At the r²SCAN level, C15 Nb12 Ta4 in P3m1, No. 156 shows a net magnetic moment of 0.00 μB per atom.

At the DD-RSH-CAM with spin-orbit coupling level, S6 Sc1 Y3 in Ia-3, No. 206 shows a calculated excess of the least direct gap over the band gap by DD-RSH-CAM of 0.00 eV.

At the r²SCAN level, Ga3 Na3 O12 Sb4 in I-43d, No. 220 shows a volume of 18.5 Å³ per atom.

According to r²SCAN, N4 O4 Si5 in Pmc21, No. 26 has a density of 2.78 g/cm³, an energy above competing phases of 4 meV/atom and a cohesive energy of 6.24 eV/atom.

According to HSE, ordered W0.5Mo0.5S2 in P-6m2, No. 187 has a calculated least direct gap of 1.90 eV and a calculated band gap with spin-orbit coupling of 1.33 eV. Experimentally, W0.5Mo0.5S2 (alloy, P63/mmc) has a smallest direct gap of 1.85 eV (photoluminescence) and a band gap of 1.4 eV (photoluminescence at ambient conditions).

According to r²SCAN, Cu27 Se16 in Pmm2, No. 25 has a shear modulus of 21 GPa and a Young's modulus of 59 GPa.

According to r²SCAN, LiMg2AlTe4 in I-42m has a density of 3.84 g/cm³, an energy above competing phases of 4 meV/atom and a cohesive energy of 3.16 eV/atom.

At the r²SCAN level, silver tantalate (AgTaO3) in R-3, No. 148 shows a density of 8.23 g/cm³, an energy above competing phases of 23 meV/atom and a cohesive energy of 6.08 eV/atom. In experiments on AgTaO3 (perovskite type), the density is 9.244 g/cm³ (X-ray cell volume).

According to r2SCAN+rVV10, Os1 S1 Sb1 in P21, No. 4 has a net magnetic moment of 0.00 μB per atom.

At the r²SCAN level, Cl3 Cu3 I3 Tm1 in C2/m, No. 12 shows a shear modulus of 6 GPa and a Young's modulus of 16 GPa.

At the r²SCAN level, Os2 Si2 Zr1 in Pbca, No. 61 shows a net magnetic moment of 0.00 μB per atom.

According to r2SCAN+U, Co1 Lu1 O7 Te1 Tl1 in Imma, No. 74 has a density of 8.34 g/cm³.

According to HSE, K2Li2CuGaSe4 in Ibam has a formation energy of -1.12 eV per atom.

According to r²SCAN, the (112) Ba3 Hf1 O5 surface in I4/mcm, No. 140 has a surface energy of 0.69 J/m².

At the HSE level, lithium scandate (LiScO2) in I41/amd, No. 141 shows a calculated band gap of 5.82 eV.

According to r²SCAN, the (100) Ag9 Li3 Te2 surface in P21/m, No. 11 has a work function of 4.01 eV.

At the r2SCAN+D4 level, AsPSe3 in P21/c shows a calculated least direct gap of 1.92 eV.

According to RPBE, the (0001) surface of Mg6Ni3CdZn2Sb3Te6 in P3m1 has an adsorption energy of H by RPBE of -0.24 eV.

According to r²SCAN, the (320) Al1 Ca1 Y1 surface in P63/mmc, No. 194 has a surface energy of 1.01 J/m².

At the r2SCAN+rVV10 level, Sn2W8Se11S12 in P-3 shows a density of 7.05 g/cm³, an energy above competing phases of 29 meV/atom and a cohesive energy of 4.93 eV/atom.

At the HSE06, of the electrons alone, at long wavelengths level, Al1 Ga1 Gd2 O6 in P21/c, No. 14 shows a birefringence of 0.028 and a refractive index of 2.003.

At the r2SCAN+rVV10 level, cubic perovskite BaNbO3 in Pm-3m, No. 221 shows a formation energy of -3.19 eV per atom.

According to r²SCAN, Cd4 Ir1 in Im-3m, No. 229 has a bulk modulus of 78 GPa.

According to r²SCAN, Si4 Ta1 W1 in P4/mmm, No. 123 has a calculated band gap of 0.00 eV.

At the r²SCAN level, the (103) Cu1 Ni1 Zn2 surface in P4/mmm, No. 123 (spin-restricted) (remark: perhaps lowered by a distortion) shows a surface energy of 1.46 J/m².

At the a calculation of effective masses (r2SCAN on HSE06's structure, without spin-orbit coupling) level, zinc germanium nitride (ZnGeN2) in P3m1, No. 156 shows a distance from the electrons' edge to the other spin's of 0.00 eV, an electrons' distance to the next band at their edge of 3.84 eV, a holes' least distance to the next band, among the states near their edge of 0.31 eV, a hole mass in the lightest direction of 0.56 mₑ, a hole mass in the heaviest direction of 1.87 mₑ and a distance from the holes' edge to the other spin's of 0.00 eV.

According to r2SCAN+U, Ac3 Al2 Fe1 O9 in P-3m1, No. 164 has a calculated band gap of 2.63 eV.

According to r²SCAN, La3 S6 Sb1 in P63, No. 173 has a formation energy of -1.94 eV per atom.

At the HSE level, As4 Ge1 Sn1 Zn2 in I-4, No. 82 shows a calculated band gap of 0.88 eV.

At the r²SCAN level, Ba2 C9 Sr4 in C2/m, No. 12 shows a net magnetic moment of 0.00 μB per atom.

At the a learned potential, on slabs that it relaxed and DFT didn't level, Ir1 Zn1 in P-6m2, No. 187 (face: (0 0 1)) shows a mean surface energy of the equilibrium shape, from slabs that a learned potential relaxed and DFT didn't of 2.27 J/m², a share of the equilibrium shape on its main form of face, from slabs that a learned potential relaxed and DFT didn't of 35 %, a flatness of the equilibrium shape, from slabs that a learned potential relaxed and DFT didn't of 1, an elongation of the equilibrium shape, from slabs that a learned potential relaxed and DFT didn't of 1.07, a sphericity of the equilibrium shape, from slabs that a learned potential relaxed and DFT didn't of 0.94 and a share of the equilibrium shape on {001}, from slabs that a learned potential relaxed and DFT didn't of 14 %.

At the r²SCAN level, the (01-1) Al3 Ge2 K6 Li1 O12 surface in P1, No. 1 (remark: perhaps lowered by a distortion) shows a surface energy of 0.80 J/m².